Calculated properties

Q: What does DFT (PBE) give for ferberite (FeWO4) [P2/c] (nonmagnetic calculation)?
A: The lattice constant a is 4.431 Å, the lattice constant b is 5.589 Å, the lattice constant c is 4.944 Å, the density is 8.239 g/cm³ and the mean distance to the nearest neighbour is 1.911 Å.
As measured, FeWO4 (P2/c) has a = 4.742, b = 5.722, c = 4.971 Å (synchrotron powder XRD, on the paper's own axes) and a density of 7.5 g/cm³.

Task: estimate the DFT (PBEsol) result for O3-NaScO2 [R-3m] (+1.5% biaxial strain in the (0001) plane).
Answer: lattice constant a 3.198 Å, lattice constant c 16.11 Å, density 3.489 g/cm³, mean distance to the nearest neighbour 2.217 Å, shortest distance from O to its first shell of neighbours 2.142 Å and longest distance from O to its first shell of neighbours 2.142 Å
In the lab, unstrained NaScO2 (R-3m) shows a = 3.166, c = 16.27 Å (diffraction).

Q: What does DFT (PBE) give for cubic perovskite CaTiO3?
A: The lattice constant a is 3.878 Å, the density is 3.871 g/cm³ and the mean distance to the nearest neighbour is 2.100 Å.
Experiment gives it a = 3.85 Å (cubic perovskite, pseudocubic). Experiment gives CaTiO3 (perovskite, Pnma) a density of 4.0439 g/cm³ (X-ray).

Q: What does DFT (PBE) give for Cd3Pr [R-3m]?
A: The lattice constant a is 5.199 Å, the lattice constant c is 12.81 Å, the density is 7.944 g/cm³, the mean distance to the nearest neighbour is 3.181 Å, the shortest distance from Cd to its first shell of neighbours is 3.180 Å and the longest distance from Cd to its first shell of neighbours is 3.221 Å.

Task: estimate the r2SCAN meta-GGA result for TiNbGe4 [F222] (at 10 GPa).
Answer: lattice constant a 4.903 Å, lattice constant b 8.443 Å, lattice constant c 8.694 Å, density 7.960 g/cm³, mean distance to the nearest neighbour 2.583 Å and shortest distance from Ti to its first shell of neighbours 2.598 Å

Q: What does DFT (PBEsol) give for IrAl3 [Pmm2]?
A: The lattice constant a is 2.893 Å, the lattice constant b is 4.334 Å, the lattice constant c is 4.580 Å, the density is 7.899 g/cm³, the mean distance to the nearest neighbour is 2.653 Å and the shortest distance from Ir to another atom is 2.634 Å.

Task: estimate the DFT (PBE) result for SrCaTiO4 [I4mm] (biaxial ε_∥ = -3%, (001) plane).
Answer: lattice constant a 3.771 Å, lattice constant c 12.60 Å, density 4.441 g/cm³, mean distance to the nearest neighbour 2.074 Å, shortest distance from Sr to its first shell of neighbours 2.419 Å and longest distance from Sr to its first shell of neighbours 2.679 Å

Q: What does r2SCAN meta-GGA give for Ti2MoAlC2 [P63mc]?
A: The lattice constant a is 3.043 Å, the lattice constant c is 18.53 Å, the density is 5.424 g/cm³, the mean distance to the nearest neighbour is 2.217 Å, the shortest distance from C to its first shell of neighbours is 2.074 Å and the longest distance from C to its first shell of neighbours is 2.198 Å.

Task: estimate the PBE+U result for MnCrF5 [C2/c].
Answer: lattice constant a 8.768 Å, lattice constant b 6.412 Å, lattice constant c 7.528 Å and β of the conventional cell 115.5 °
As measured, it has a = 8.586, b = 6.291, c = 7.381 Å (structure determination, on the paper's own axes).

Q: What does DFT-LDA give for Ge2STe [Cm]?
A: The lattice constant a is 7.057 Å, the lattice constant b is 3.957 Å, the lattice constant c is 6.757 Å, the density is 5.687 g/cm³, the mean distance to the nearest neighbour is 2.581 Å and the β of the conventional cell is 109.3 °.

Q: What does PBE+U give for Mn2FeTaO6 [R3]?
A: The lattice constant a is 5.319 Å and the lattice constant c is 14.09 Å.

Q: What does DFT (PBE) give for TeMoO6 [Amm2] (external pressure of 6 GPa)?
A: The lattice constant a is 7.484 Å, the lattice constant b is 5.384 Å, the lattice constant c is 5.408 Å, the density is 4.871 g/cm³, the mean distance to the nearest neighbour is 1.836 Å and the mean distance from the Te site to its 6 nearest neighbours is 1.902 Å.

Q: What does DFT (PBE) give for NaFeAs [P4/nmm] (uniaxial strain ε = -1% along [001]) (remark: doubtful)?
A: The lattice constant a is 3.934 Å, the lattice constant c is 6.824 Å, the density is 4.835 g/cm³, the mean distance to the nearest neighbour is 2.559 Å, the shortest distance from Na to its first shell of neighbours is 2.991 Å and the longest distance from Na to its first shell of neighbours is 3.180 Å.
Experimentally, unstrained NaFeAs (P4/nmm) has a = 3.955, c = 7.052 Å (298 K, powder X-ray diffraction).

Task: estimate the DFT (PBE) result for PbCd3Se2Te2 [Pm] (biaxial ε_∥ = -2.4%, (010) plane).
Answer: lattice constant a 7.642 Å, lattice constant b 4.708 Å, lattice constant c 15.41 Å, density 5.778 g/cm³, mean distance to the nearest neighbour 2.755 Å and shortest distance from Te to its first shell of neighbours 2.797 Å

Task: estimate the DFT (PBE) result for delafossite CuInO2 [R-3m] (+1.6% biaxial strain in the (10-10) plane).
Answer: lattice constant a 3.335 Å, lattice constant c 17.80 Å, density 6.018 g/cm³, mean distance to the nearest neighbour 1.956 Å, shortest distance from In to its first shell of neighbours 2.208 Å and longest distance from In to its first shell of neighbours 2.238 Å
In the lab, unstrained CuInO2 (R-3m) shows a = 3.292, c = 17.388 Å (diffraction).

Task: estimate the DFT (PBEsol) result for VCr3B3C [Amm2] (biaxial ε_∥ = +1.6%, (001) plane).
Answer: lattice constant a 5.857 Å, lattice constant b 2.981 Å, lattice constant c 7.661 Å, density 6.241 g/cm³, mean distance to the nearest neighbour 1.954 Å and shortest distance from V to its first shell of neighbours 2.170 Å